{"formula": "η-Sn4Au", "sg": "Ccce, orthorhombic", "xc": "revPBE", "electronic DOS in a window of about ±0.2 eV centered on the Fermi energy [states/eV per atom]": 0.438}
{"formula": "Pb3MgO4", "sg": "I4mm, tetragonal", "xc": "r²SCAN", "electron effective mass m* [m0]": 0.47}
{"formula": "GeBiSbTe4", "case": "two-dimensional structure", "xc": "GGA-PBEsol", "remark": "doubtful", "IP [eV]": 4.7}
{"formula": "NiPdPtFe", "sg": "Pmmm, orthorhombic", "xc": "PW91", "net spin moment [μ_B/atom]": 1.2}
{"formula": "Co5N8", "sg": "F-43m", "case": "on the lattice of Co5O8", "xc": "GGA-PBEsol", "electronic DOS in a window of about ±0.4 eV centered on the Fermi energy [states/eV per atom]": 0.631, "DOS spin polarization near E_F [%]": 1.29, "largest on-site spin moment [μB]": 0.189}
{"formula": "MoSSe", "case": "two-dimensional structure, isotropic in-plane strain of +3%", "xc": "HSE06@PBE", "theoretical minimum direct energy gap [eV]": 1.662}
{"formula": "Hf2CN", "sg": "R-3m, rhombohedral", "xc": "PET-OMAD-S (machine-learned potential)", "mean atomic volume [Å3/atom]": 12}
{"formula": "BiSc2InN4", "sg": "P4/mmm", "case": "+1% biaxial strain in the (001) plane", "xc": "GGA-PBEsol", "ε_⊥ (normal to the (001) plane) [%]": -0.636}
{"formula": "tetragonal perovskite TiBaO3", "case": "lattice fixed to that of PbTiO3", "xc": "HSE", "theoretical energy gap [eV]": 3.4, "experimental value": "unstrained TiBaO3 (P4mm): band gap 3.2 eV"}
{"formula": "Au2CaSi2", "sg": "I4/mmm, tetragonal", "case": "lattice fixed to that of CaNi2Si2", "xc": "GGA-PBEsol", "ρλ along the c-axis [10⁻¹⁶ Ω m²]": 10.43}
{"formula": "PdCo2", "sg": "P-3m1, trigonal", "case": "+1.5% strain applied along the [0001] axis", "xc": "GGA-PBEsol", "net spin moment [μ_B/atom]": 1.3}
{"formula": "fcc Mg", "xc": "r²SCAN", "mean atomic volume [Å3/atom]": 23, "experimental value": "Mg (P63/mmc): volume 23.79 Å³/atom (diffraction)"}
{"formula": "ZnCdO2", "sg": "P4/mmm", "xc": "rev-vdW-DF2+U", "mean atomic volume [Å3/atom]": 12}
{"formula": "Ni5Co4Fe2Mn", "sg": "Pmmm, orthorhombic", "case": "+2.4% strain applied along the [001] axis", "xc": "GGA-PBEsol", "electronic DOS in a window of about ±0.4 eV centered on the Fermi energy [states/eV per atom]": 1.049, "DOS spin polarization near E_F [%]": -19.81, "largest on-site spin moment [μB]": 2.703, "tension-positive uniaxial stress [GPa]": 3.920}
{"formula": "Pb6HgZnSe8", "sg": "P2/m", "xc": "GGA-PBEsol", "theoretical minimum direct energy gap [eV]": 0.684}
{"formula": "Rh3V", "sg": "Pm-3m, cubic", "xc": "PBEsol+SOC", "theoretical energy gap [eV]": 0.0}
{"formula": "Nb3Hf3C4", "sg": "P3m1, trigonal", "xc": "LDA", "formation enthalpy [eV/atom]": -0.6}
{"formula": "Ti3Ni4", "sg": "R-3", "case": "+2.25% shear strain between [11-20] and [1-100]", "xc": "GGA-PBEsol", "theoretical energy gap [eV]": 0.0}
{"formula": "Si8C3Ge5", "sg": "Cm, monoclinic", "case": "(001)-plane biaxial strain: +2.4%", "xc": "GGA-PBEsol", "mean atomic volume [Å3/atom]": 17}
{"formula": "Ag2W3O9", "sg": "P-3m1", "xc": "PET-OMAD-S (machine-learned potential)", "K_0 [GPa]": 235}
{"formula": "CuAlF4", "sg": "Cmmm", "case": "at 0.5 GPa", "xc": "PBE+D3(BJ)", "longest Cu–neighbour distance in the first coordination sphere [Å]": 2.172, "ΔV/V_0 [%]": -1.229}
{"formula": "K4P3", "sg": "Cmcm, orthorhombic", "xc": "GGA-PBE", "theoretical energy gap [eV]": 0.0}
{"formula": "ordered Ta0.25Nb0.75N", "sg": "Pmm2, orthorhombic", "case": "-3% strain applied along the [010] axis", "xc": "GGA-PBE", "mean atomic volume [Å3/atom]": 11}
{"formula": "ordered Ge0.25Si0.75", "sg": "P3m1, trigonal", "xc": "PET-OMat-S (machine-learned potential)", "polycrystalline shear modulus in the Voigt-Reuss-Hill approximation [GPa]": 56.31, "Hill-averaged Young's modulus [GPa]": 135.8, "elastic stiffness coefficient c11 [GPa]": 156.5, "elastic stiffness coefficient c12 [GPa]": 43.55, "elastic stiffness coefficient c13 [GPa]": 28.08, "elastic stiffness coefficient c33 [GPa]": 181.6}
{"formula": "ordered CdS0.5Se0.5", "sg": "Cm, monoclinic", "case": "Cm-type order, 44% pairs of dissimilar atoms", "xc": "BLYP", "theoretical energy gap [eV]": 0.7}
{"formula": "Sc2SnTe4", "case": "two-dimensional structure", "xc": "GGA-PBEsol", "theoretical energy gap [eV]": 0.6}
{"formula": "Zr4CN3", "sg": "Cmmm, orthorhombic", "case": "-2% strain applied along the [001] axis", "xc": "PET-OMAD-S (machine-learned potential)", "E_strained − E_unstrained [meV atom⁻¹]": 5.133, "tension-positive uniaxial stress [GPa]": -6.831}
{"formula": "α-WC", "case": "+3.6% shear, axes [1-100] and [11-20]", "xc": "WC+SOC", "electronic DOS in a window of about ±0.2 eV centered on the Fermi energy [states/eV per atom]": 0.153, "Fermi-surface average of v_F [10⁵ m/s]": 4.897}
{"formula": "Zn2SSe", "sg": "P3m1", "case": "+3% biaxial strain in the (0001) plane", "xc": "Stillinger-Weber (force field)", "mean atomic volume [Å3/atom]": 22}
{"formula": "ScLiS2", "sg": "R-3m, rhombohedral", "xc": "GGA-PBE", "mean atomic volume [Å3/atom]": 18}
{"formula": "Co2SiO4", "sg": "Fd-3m, cubic", "case": "(110)-plane biaxial strain: +2.4%", "xc": "AM05", "net spin moment [μ_B/atom]": 0.9}
{"formula": "WZ GaAs", "xc": "GW (G₀W₀@LDA)", "theoretical energy gap [eV]": 1.0, "experimental value": "GaAs (F-43m): band gap 1.5 eV (300 K)"}